First-principles data

Calculations on Bi1 Sb1 Se3 (C2/m) with PBE+D3(BJ) yield a volume of 27 Å³ per atom.

With PBE+U, we obtain for F7 In1 Mn1 Zr1 (Cmcm) a volume of 16 Å³ per atom.

With LDA, we obtain for K2S3 (potassium trisulfide) (Pnma) a volume of 24 Å³ per atom. When K2S3 (Cmc21) is measured, the volume is 27.08 Å³/atom (diffraction).

With PBE, we obtain for Al1 Co1 Mo1 Ti1 (F-43m) a volume of 14 Å³ per atom.

Calculations on ilmenite-type lithium tantalate (R-3) with revPBE yield a volume of 12 Å³ per atom. Experiment gives LiTaO3 (R3c) a volume of 10.56 Å³/atom (diffraction).

Calculations on TiIrO4 (I-4m2) with CHGNet 0.3.0 (machine-learned potential) yield a volume of 12 Å³ per atom.

Calculations on Cl1 Cs1 I2 Sn1 (Pmmm) (ε_[010] = -1.5%, uniaxial) with revPBE yield a volume of 47 Å³ per atom.

With PBE, we obtain for Nb1 O4 Ti1 (Cmmm) a volume of 11 Å³ per atom.

Calculations on Ta2VN3 (Immm) with PBEsol yield a volume of 10 Å³ per atom.

Calculations on BaAl4 (I4/mmm) (+3% biaxial strain in the (001) plane) with PBEsol yield a volume of 24 Å³ per atom.

With r²SCAN+rVV10, we obtain for 2H-molybdenum ditelluride (ε_[1-100] = +1.2%, uniaxial) a volume of 26 Å³ per atom. In the lab, unstrained MoTe2 (P63/mmc) shows a volume of 24.96 Å³/atom (diffraction).

Calculations on O8 Ti2 V1 W1 (Pmmm) with PW91 yield a volume of 11 Å³ per atom.